First-principles data

Zr2NbHfSi4 (space group Pm) by DFT (LDA) → formation enthalpy -0.89 eV atom⁻¹
Cu4InGa3O8 (space group P-3m1), +2% biaxial strain in the (10-10) plane, other dimensions held by DFT-PBEsol → CBM effective mass 0.48 m_0
arsenopyrite (iron arsenic sulfide), under biaxial strain of -2% in the (100) plane by optB88-vdW → CBM effective mass 2.46 m_0
copper iron selenide (space group P3m1) by PET-OMat-S (machine-learned potential) → atomic volume 21.4 A^3/atom; vs measured: CuFeSe2 (P-42c): volume 21.12 Å³/atom (diffraction)
AgAuCd2Bi2 (space group R3m) by PET-OMat-S (machine-learned potential) → formation enthalpy 0.00 eV atom⁻¹
fluorite calcium fluoride, under biaxial strain of -1% in the (001) plane by WC → elastic strain energy 1.643 meV/atom, avg. in-plane stress (+ = tension) -1.917 GPa
lithium ditungstate (space group P-1) by DFT-r2SCAN (remark: doubtful) → hole effective mass m_h* harmonically averaged over directions 5.315 m_0
ZrPtS4 (space group P2/m) by PBE+D3(BJ) → calculated E_gap 0.59 eV
BiSb3Se2Te4, sheet by DFT-HSE06 → EA 4.20 eV
IrWO5 (space group Amm2) by DFT-r2SCAN → density of states N(E) averaged over approximately E_F ± 0.2 eV 0.243 states/eV per atom
cubic BaZrO3 (space group Pm-3m), -1.5% biaxial strain in the (001) plane by DFT-PBE → calculated E_gap 3.11 eV; vs measured: unstrained BaZrO3 (cubic perovskite, Pm-3m): band gap 5.3 eV
WO3 (space group Cmcm) by DFT-PBE → atomic volume 14.4 A^3/atom; vs measured: WO3 (P21/c): volume 13.24 Å³/atom (diffraction)
Sn2PbSi (space group P-4m2) by BLYP (remark: doubtful) → density of states N(E) averaged over approximately E_F ± 0.2 eV 0.186 states/eV per atom
ordered Sn0.5Ge0.5Se (space group Pmc21), under biaxial strain of +0.75% in the (001) plane by rev-vdW-DF2 → maximum first-shell Se–neighbour separation r_max 2.837 Å, perpendicular strain ε_⊥ along the (001) normal -0.334 %
CSiO4 (space group I41md), +2.4% uniaxial strain along [110] by PBEsol+D3 → hole effective mass m_h* harmonically averaged over directions 2.056 m_0
WTaTe4 (space group P-6m2), under biaxial strain of -1.5% in the (0001) plane by rev-vdW-DF2 → density of states N(E) averaged over approximately E_F ± 0.2 eV 0.604 states/eV per atom, elastic strain energy 5.655 meV/atom, avg. in-plane stress (+ = tension) -2.250 GPa
InScO3 (space group R-3c) by DFT-PBE → lowest optical-branch frequency at the BZ center (negative for an imaginary mode) -143.5 1/cm
ordered Ta0.4Nb0.6C (space group P-6m2) by PET-MAD-S 1.6 (machine-learned potential) → lowest optical-branch frequency at the BZ center (negative for an imaginary mode) 32.31 1/cm
GeF2 (space group P212121), +1.5% uniaxial strain along [001] by rev-vdW-DF2 → atomic volume 15.9 A^3/atom; vs measured: unstrained GeF2 (P212121): volume 16.73 Å³/atom (diffraction)
VNi3Te8, sheet, +0.75% in-plane biaxial strain by DFT-PBEsol → WF 4.55 eV
Hf3MoN4 (space group Cmmm) by DFT-PBEsol → crystallographic density D_x 12.93 g cm⁻³, mean nearest-neighbour distance 2.209 Å, lattice constant a 6.260 Å, b-axis lattice constant 8.912 Å, length of lattice vector c 3.165 Å, mean distance between the hafnium site and the 6 closest atoms 2.217 Å
PtPd2NiGe4 (space group Pm) by PET-OMat-S (machine-learned potential) → polycrystalline shear modulus in the Voigt-Reuss-Hill approximation 44.52 GPa, VRH Young's modulus 119.4 GPa
nickel germanate (space group Fd-3m), biaxially strained by +1.5% in the (001) plane, cell otherwise fixed by PBEsol0 → calculated E_gap 4.22 eV
Ta2Mo3Co3 (space group Amm2), pressure: 6 GPa by DFT-PBEsol → density of states N(E) averaged over approximately E_F ± 0.2 eV 1.198 states/eV per atom
Sc3BTl (space group Pm-3m) by DFT-PBEsol (remark: doubtful: differences from other cells or methods may come from unequal k-meshes, smearings or other settings) → bulk elastic modulus 83 GPa
Cd2ZnS2Se (space group Imm2), under biaxial strain of -2.4% in the (010) plane by HSE06@PBE → calculated E_gap 1.71 eV
zinc-blende cadmium sulfide by PET-OMat-S (machine-learned potential) → atomic volume 26.1 A^3/atom; vs measured: volume 24.81 Å³/atom (diffraction)
GeO (space group Cmc21), at 1 GPa by GLLB-SC → CBM effective mass 0.39 m_0
W2SeTe3, sheet, +3% uniaxial strain in its plane, at right angles to a shortest lattice vector, other dimensions held by DFT-PBE (remark: without LO-TO splitting) → ω_max(Γ) 257 1/cm
barium oxide (space group P4/nmm) by vdW-DF-cx → hole effective mass m_h* harmonically averaged over directions 1.596 m_0
potassium lutetium sulfide (space group R-3m) by DFT-PBEsol (remark: without LO-TO splitting) → ω_max(Γ) 281 1/cm; vs measured: highest zone-centre phonon 287 cm⁻¹ (single crystal, 300 K, Raman)
B1 lithium fluoride by optB88-vdW → atomic volume 8.2 A^3/atom; vs measured: volume 8.17 Å³/atom (diffraction)